Within GFN1-xTB (tight binding), Al4NPAs2 (Cm) is found to have a polycrystalline shear modulus in the Voigt-Reuss-Hill approximation of 32.51 GPa, a modulus of elasticity (Hill average) of 84.54 GPa, a Poisson's ratio from the Hill-averaged bulk and shear moduli of 0.300, a Vickers hardness (empirical model) of 4.909 GPa, a polycrystalline longitudinal sound velocity of 5.846 km s⁻¹ and an aggregate shear-wave velocity V_S of 3.123 km s⁻¹. Within PET-OMat-S (machine-learned potential), In2GaAs2P5 (R3m, No. 160) is found to have a lowest optical phonon frequency at Γ (imaginary shown as negative) of 42.64 1/cm. Within GFN1-xTB (tight binding), NbW3Se8 (Pmm2) (-2% uniaxial strain along [100]) is found to have a density of electronic states g(E) within roughly 0.4 eV on either side of the Fermi level of 0.306 states/eV per atom, an E_strained − E_unstrained of 3.541 meV/atom and a uniaxial stress (tension positive) of -3.137 GPa. WRe (Cmmm, No. 65) was studied in DFT (r2SCAN), where its lowest optical phonon frequency at Γ (imaginary shown as negative) equals 99.67 1/cm. Within PBE+D3(BJ), VBrCl (Cm, No. 8) (at 1 gigapascals) is found to have a longest Cl bond length in the first coordination shell of 2.469 Å and a change in cell volume of -3.744 %. Within DFT-PBEsol, Nb4AlTe8 (F-43m) (-1.5% biaxial strain in the (111) plane) is found to have a volume of 25.8 Å³ per atom. HfSi5C6 (P3m1, No. 156) was studied in GFN1-xTB (tight binding) (remark: doubtful), where its orientationally averaged effective hole mass (harmonic average) equals 1.824 mₑ. Zr3TiO8 (P-4m2, No. 115) (at 10 gigapascals) was studied in GW (G0W0@PBE), where its calculated E_g (direct) equals 3.983 eV. InAlAsSb (Pmm2) was studied in DFT-PBE (remark: doubtful: the gap is so narrow that the bands may be crossed or inverted), where its calculated bandgap equals 0.05 eV. Within PBE+D3(BJ), Ga2TeSe (P-6m2, No. 187) ((0001)-plane biaxial strain: +2.4%) is found to have an a of 4.032 Å, a c-axis lattice parameter of 15.89 Å, a mass per unit volume of 5.136 g/cc, an avg. NN distance r_NN of 2.528 Å, a distance from tellurium to the closest atom in its first coordination shell of 2.662 Å and a longest Te bond length in the first coordination shell of 2.662 Å. Within DFT-PBE, KSrCO3F (P-6m2, No. 187) (+2% biaxial strain in (0001), no Poisson relaxation) is found to have an E_strained − E_unstrained of 3.664 meV/atom and an average in-plane normal stress (+ tensile, − compressive) of 2.006 GPa. Within DFT-PBEsol, MgSiO3 (C2/m) (+4.5% biaxial strain in the (001) plane) is found to have a volume of 10.8 Å³ per atom. Experimentally, unstrained MgSiO3 (Pbca) has a volume of 10.42 Å³/atom (diffraction). Sn2Si3Ge5 (Cm, No. 8) was studied in DFT-PBEsol, where its distance from silicon to the closest atom in its first coordination shell equals 2.409 Å and its longest Si bond length in the first coordination shell equals 2.597 Å. Ti6BSnSi (P-6, No. 174) was studied in DFT-PBEsol, where its density of electronic states g(E) within roughly 0.2 eV on either side of the Fermi level equals 0.613 states/eV per atom. BaHfNi4Al6 (P6/mmm, No. 191) ((0001)-plane biaxial strain: -2.4%) was studied in DFT-PBE, where its density of electronic states g(E) within roughly 0.4 eV on either side of the Fermi level equals 0.549 states/eV per atom. Within vdW-DF-C09, FeB4 (Pnnm) is found to have a calculated bandgap of 0.00 eV. Measurements on it find a band gap of 0 eV (a metal, no gap). Within DFT-PBEsol, fluorite-type PtSn2 is found to have a Poisson's ratio from the Hill-averaged bulk and shear moduli of 0.383, a polycrystalline longitudinal sound velocity of 3.647 km s⁻¹, an aggregate shear-wave velocity V_S of 1.590 km s⁻¹ and a Debye temperature derived from elastic moduli of 189.5 K. Within DFT (r2SCAN), Ce3Tl (Pm-3m) (+3% biaxial strain in the (001) plane) is found to have a calculated bandgap of 0.00 eV. FeNi3 (Pmmm) (on the lattice of PdNi3) was studied in DFT-PBE, where its calculated bandgap equals 0.00 eV. Within MS2, scheelite-type RbTcO4 (I41/a) is found to have a calculated bandgap of 3.79 eV. germanium(II) sulfide (F-43m, No. 216) was studied in rVV10, where its heat of formation equals -0.12 eV per atom. In experiments on GeS (Pnma), the formation enthalpy is -69 kJ/mol (298 K). zirconium(IV) selenide (P-3m1, No. 164) was studied in PBE+D3(BJ), where its a equals 3.733 Å, its c-axis lattice parameter equals 6.018 Å, its mass per unit volume equals 5.696 g/cc, its avg. NN distance r_NN equals 2.682 Å, its distance from zirconium to the closest atom in its first coordination shell equals 2.682 Å and its longest Zr bond length in the first coordination shell equals 2.682 Å. As measured, it has a = 3.8, c = 6.19 Å (CdI2 type (C6)) and a density of 5.47 g/cm³. MgZn3S4 (P3m1, No. 156) ((0001)-plane biaxial strain: +2%) was studied in HSEsol, where its calculated bandgap equals 3.36 eV. Experiment gives Zn0.75Mg0.25S (alloy, P63mc) a band gap of 3.95 eV (film, 300 K, optical transmission). ZrNb3C4 (R-3m) (-1% biaxial strain in the (0001) plane) was studied in optB88-vdW, where its density of electronic states g(E) within roughly 0.2 eV on either side of the Fermi level equals 0.316 states/eV per atom. Within DFT-PBE, Fe3Co4Mn5 (Pmmm, No. 47) (remark: doubtful) is found to have a heat of formation of -0.01 eV per atom. HfNiSi2 (Pmn2_1, No. 31) (+2.25% biaxial strain in (001), no Poisson relaxation) was studied in DFT (LDA), where its density of electronic states g(E) within roughly 0.2 eV on either side of the Fermi level equals 0.305 states/eV per atom. A nanosheet of HfW2S3Se3 (both in-plane lattice constants changed by +0.5%) was studied in DFT (r2SCAN) (remark: doubtful), where its electron affinity equals 5.45 eV. ScGe2SbTe5 (P3m1, No. 156) (+3% biaxial strain in (0001), no Poisson relaxation) was studied in DFT (LDA), where its calculated E_g (direct) equals 0.386 eV. LiNbO3 (Amm2) was studied in DFT (r2SCAN), where its heat of formation equals -2.75 eV per atom. In the lab, LiNbO3 (R3c) shows a formation enthalpy of -1338 kJ/mol. Within DFT-PBE, WTeO6 (P4/mmm, No. 123) (remark: doubtful) is found to have a density of electronic states g(E) within roughly 0.2 eV on either side of the Fermi level of 0.086 states/eV per atom. NbWCr2N2 (P4/nmm) (+0.75% biaxial strain in the (100) plane) was studied in MACE-MPA-0 (machine-learned potential), where its volume equals 11.1 Å³ per atom. Zn2SSe (P-4m2, No. 115) ((001)-plane biaxial strain: +2%) was studied in GW (G0W0@PBE), where its calculated E_g (direct) equals 2.182 eV.